Computed values

We ran rigid-ion Morse (force field) on cuprite Cu2O (+3% isotropic strain within the (110) plane) and found that its volume is 13.1 Å³/atom. Measurements on unstrained Cu2O (Pn-3m) find a volume of 12.96 Å³/atom (diffraction).

We ran DFT (r2SCAN) on Cu3Ni in I4/mmm, No. 139 and found that its ΔE_f is 0.03 eV atom⁻¹.

We ran hybrid DFT (HSE06) on Li4ZnCuAl2 in Cmmm, No. 65 and found that its volume is 15.1 Å³/atom.

We ran r2SCAN+D3(BJ) on Cd3Zn3Se2Te4 in Cm and found that its ΔE_f is -0.57 eV atom⁻¹.

When Cd2Mg3S2Te3 in R3m, No. 160 is calculated with hybrid DFT (HSE06), the computed E_g^dir is 1.493 eV.

We ran rVV10 on ZnSbI in Cmcm, No. 63 and found that its ΔE_f is -0.46 eV atom⁻¹.

When Li2InScSe3S in P1, No. 1 is calculated with DFT (PBEsol), the transverse wave speed c_T in a polycrystalline solid is 1.675 km s⁻¹ and the Debye temperature (elastic) is 192.3 K.

When FeAu2Cu in P4/mmm is calculated with DFT (r2SCAN), the volume is 14.8 Å³/atom.

When Al2B6N5P3 in P3m1, No. 156 is calculated with DFT (r2SCAN), the volume is 9.3 Å³/atom.

When Al4AsS3 in I4/mmm, No. 139 (+3.6% uniaxial strain parallel to [001]) is calculated with rVV10, the near-Fermi-level density of states (DOS, window half-width ≈ 0.2 eV) is 0.318 states/eV per atom.

We ran DFT (PBEsol) on Hg2Mg3S3Te2 in R3m, No. 160 and found that its computed band gap is 0.00 eV.

When Mg3Zn2O5 in Immm, No. 71 (at p = 2 GPa) is calculated with rigid-ion Morse (force field), the volume is 9.2 Å³/atom.